First-principles data

When Cd2SeTe [P-4m2, No. 115] is calculated with DFT (PBEsol), the cell length a is 4.442 Å, the lattice constant c is 6.254 Å, the volumetric mass density is 5.806 g/cm3 and the average nearest-neighbour interatomic distance is 2.687 Å.
We ran DFT (PBE) on a two-dimensional structure of HfNbS4 (-2% in-plane biaxial strain) and found that its mean density of states in a window of roughly ±0.2 eV centred on E_F is 0.352 states/eV per atom, its elastic strain energy is 10.05 meV/atom and its average in-plane stress (tensile positive) is -2.218 N/m.
When LaLuAl2O6 [P-3m1] (at 6 GPa) is calculated with rev-vdW-DF2, the theoretical minimum vertical band gap is 3.909 eV.
When Na2SbNbO6 [P4/mmm] is calculated with DFT (PBEsol), the directional harmonic mean hole mass ⟨1/m_h*⟩⁻¹ is 1.512 m_0.
We ran DFT (PBEsol) on Cr3Ge [Cmmm, No. 65] and found that its E_form is 0.17 eV/atom.
When trigonal tellurium (+2% [1-100] uniaxial strain) is calculated with PBE+D3(BJ) (remark: without LO-TO splitting), the ω_max(Γ) is 128 1/cm. Measurements on unstrained Te (trigonal, P3121) find a highest zone-centre phonon of 140 cm⁻¹ (300 K, Raman scattering).
We ran DFT (PBEsol) on BiNbO4 (bismuth niobate) [Pnna, No. 52] and found that its E_form is -2.17 eV/atom.
We ran PBE0@PBE on SnSi5 [Imm2, No. 44] (at a pressure of 0.5 GPa) and found that its theoretical band gap E_g is 1.48 eV.
We ran DFT (PBE) on TaWMo2Si8 [Cmm2, No. 35] and found that its mean atomic volume is 13.9 Å³/atom.
We ran r²SCAN+D4 on Al4P3As [R3m] (+1% uniaxial strain along [11-20]) and found that its directional harmonic mean hole mass ⟨1/m_h*⟩⁻¹ is 0.400 m_0.
When zincblende aluminum phosphide [F-43m, No. 216] (+1.2% [110] uniaxial strain) is calculated with GFN1-xTB (tight binding), the elastic strain energy is 0.922 meV/atom and the uniaxial normal stress (compression negative) is 1.124 GPa.
We ran revPBE on Pt2In3Ga [P-4m2, No. 115] (at a pressure of 4.5 GPa) and found that its mean density of states in a window of roughly ±0.2 eV centred on E_F is 0.398 states/eV per atom.
When MgGdPtIn3 [Pmma, No. 51] is calculated with PBE+U, the mean atomic volume is 22.8 Å³/atom.
We ran PBE0 on MnPS3 (manganese phosphorus trisulfide) [C2/m, No. 12] (+2.25% [010] uniaxial strain) and found that its theoretical band gap E_g is 3.69 eV. Measurements on unstrained MnPS3 (layered MPS3 structure, C2/m) find a band gap of 2.94 eV (5 K, optical).
We ran DFT (PBE) on a two-dimensional structure of BN (boron nitride) (+1% in-plane biaxial strain) and found that its VBM depth below vacuum is 5.86 eV.
When PtPdGe2 [Pmn21, No. 31] is calculated with DFT-LDA, the mean density of states in a window of roughly ±0.2 eV centred on E_F is 0.280 states/eV per atom.